[DFT (r2SCAN)] ZnGaInO4 in R3m, rhombohedral, -0.75% biaxial strain parallel to (0001): CBM effective mass = 0.21 mₑ [experiment: unstrained ZnGaInO4 (R-3m): electron mass 0.2 m_e (Seebeck coefficient against carrier density)]
[DFT (PBEsol)] HfAl2PbO6 in P4/mmm, tetragonal: CBM effective mass = 0.48 mₑ